Calculated properties

## Ni8Al in I4/mmm, No. 139
PBEsol results
D(E) averaged from about 0.2 eV below to about 0.2 eV above EF: 1.345 states/eV per atom
spin polarisation in the vicinity of the Fermi level: -55.62 %
shear modulus (VRH average): 100.3 GPa
polycrystalline Young's modulus (Hill): 261.1 GPa
single-crystal elastic constant C11: 385.0 GPa
single-crystal elastic constant C12: 92.71 GPa

## MgZn2O3 in P3m1, No. 156, +1.2% axial strain in the [11-20] direction
GW (G0W0 from r²SCAN) results
computed minimum vertical band gap: 3.011 eV
observed: MgZn2O3 (alloy, P63mc): band gap 3.99 eV (film, optical transmission)

## Nb7Cr in I4/mmm, No. 139
PBEsol results
D(E) averaged from about 0.2 eV below to about 0.2 eV above EF: 1.303 states/eV per atom
shear modulus (VRH average): 26.01 GPa
polycrystalline Young's modulus (Hill): 74.58 GPa
single-crystal elastic constant C11: 221.5 GPa
single-crystal elastic constant C12: 199.7 GPa
single-crystal elastic constant C13: 143.7 GPa

## LuBiO4 in P21/c, No. 14
PBEsol results
atomic volume: 12.9 Å³/atom

## ScSi in Pnma, No. 62
r²SCAN results
ΘD (elastic): 609.5 K

## Ag2HfWO6 in Fm-3m, No. 225
QSGW results
computed energy band gap: 3.68 eV

## TiCr3C2N2 in C2/m, No. 12
PBEsol+DMFT results
max. long-lived d moment (PM state): 0.314 Bohr magnetons
instantaneous d-shell moment (maximum over sites): 1.917 Bohr magnetons
quasi-particle mass in units of the bare band mass: 1.398

## Au2Ga in Fm-3m, No. 225
HSE06 results
atomic volume: 19.0 Å³/atom
observed: Au2Ga (Cmc21): volume 16.81 Å³/atom (diffraction)

## LiAu2F4 in Fd-3m, No. 227
WC results
remark: doubtful: it includes the strain energy of another functional's geometry
heat of formation: -1.01 eV per atom

## Y4ZrN5 in I4/m, No. 87
HSE06 results
atomic volume: 13.8 Å³/atom

## FePSe in P21/c, No. 14, +1.5% axial strain in the [001] direction
GAM results
remark: doubtful: the gap is so narrow that the bands may be inverted
effective mass of electrons: 2.24 m_0

## FePt3 in I4/mmm, No. 139
PET-OMat-S (machine-learned potential) results
atomic volume: 14.9 Å³/atom
observed: FePt3 (Pm-3m): volume 14.42 Å³/atom (diffraction)

## NiCu6 in R-3m, No. 166
PET-OMat-S (machine-learned potential) results
atomic volume: 11.7 Å³/atom

## Ge2SnSSe5 in Cm, on the lattice of Hf2SnSSe5
SCAN+rVV10 results
computed minimum vertical band gap: 0.678 eV

## Hf5Zn2Al in I4/mmm, No. 139
r²SCAN+SOC results
remark: doubtful: it includes the strain energy of another functional's geometry
heat of formation: -0.22 eV per atom

## Sr4MgS5 in I4/mmm, No. 139
PET-OMat-S (machine-learned potential) results
bulk modulus: 50 GPa